Within r²SCAN, tetragonal PtPd6Au (P4/mmm, tetragonal) is found to have a V/N of 15 Å^3/atom.
rhombohedral Fe3IrSi4 (R3, rhombohedral) was studied in r²SCAN, where its V/N equals 12 Å^3/atom.
Within GFN1-xTB (tight binding), rhombohedral Bi8Te3 (R-3m, rhombohedral) (at 2 GPa) is found to have a V/N of 32 Å^3/atom.
chalcopyrite zinc germanium diarsenide (at 0.5 GPa) was studied in r²SCAN, where its V/N equals 22 Å^3/atom. When ZnGeAs2 (I-42d) at ambient pressure is measured, the volume is 22.40 Å³/atom (diffraction).
Within r²SCAN, rhombohedral CdGaBiTe (R3m, rhombohedral) is found to have a V/N of 34 Å^3/atom.
cubic Fe8Co4GaGe3 (P-43m, cubic) was studied in r²SCAN, where its V/N equals 12 Å^3/atom.
monoclinic RuAsSe (P21, monoclinic) was studied in PET-OMAD-S (machine-learned potential), where its V/N equals 17 Å^3/atom.
tetragonal CaCu6Ge2 (P4/mmm, tetragonal) was studied in GGA-PBEsol, where its V/N equals 14 Å^3/atom.
hexagonal Mn3Ga (P63/mmc, hexagonal) was studied in SevenNet-0 (machine-learned potential), where its V/N equals 12 Å^3/atom.
TaNb (P4/nmm) was studied in PET-OMat-S (machine-learned potential), where its V/N equals 18 Å^3/atom.
Within GGA-PBEsol, monoclinic Sb2RuTiO6 (C2/m, monoclinic) is found to have a V/N of 12 Å^3/atom.
Within GGA-PBEsol, orthorhombic ordered Sc0.2In0.6Al0.2N (Imm2, orthorhombic) (+1% biaxial strain in the (001) plane) is found to have a V/N of 14 Å^3/atom.
PbZrN2 (R-3m) was studied in GGA-PBEsol, where its V/N equals 14 Å^3/atom.
Within GGA-PBEsol, Co5AgCu (I4mm) is found to have a V/N of 12 Å^3/atom.
ScCr2Ge2 (I4/mmm) was studied in optB88-vdW, where its V/N equals 16 Å^3/atom.
Within r²SCAN, orthorhombic Pd3Au3In2 (Pmmm, orthorhombic) (-0.5% uniaxial strain along [001]) is found to have a V/N of 17 Å^3/atom.
Within SCAN, tetragonal Ag2MgSiO4 (I-4, tetragonal) (at 6 GPa) is found to have a V/N of 12 Å^3/atom.
tetragonal Y2SeO6 (I-42m, tetragonal) was studied in rMS-RPBEl, where its V/N equals 14 Å^3/atom.
Within r²SCAN, trigonal W2Mo2CrN5 (P3m1, trigonal) (-0.75% uniaxial strain along [0001]) is found to have a V/N of 10 Å^3/atom.
orthorhombic V3Mo13 (Amm2, orthorhombic) was studied in r²SCAN, where its V/N equals 15 Å^3/atom.
Within PET-OMat-S (machine-learned potential), monoclinic CoNiSi2 (P21/m, monoclinic) is found to have a V/N of 11 Å^3/atom.
tetragonal MnGe4Te5 (I4, tetragonal) was studied in PET-OMat-S (machine-learned potential) (remark: not the ground state), where its V/N equals 27 Å^3/atom.
Within GGA-PBEsol, GdPdAl (P-62m) is found to have a V/N of 20 Å^3/atom.
Within AM05, orthorhombic Cs2Na2HfTe4 (C222, orthorhombic) is found to have a V/N of 45 Å^3/atom.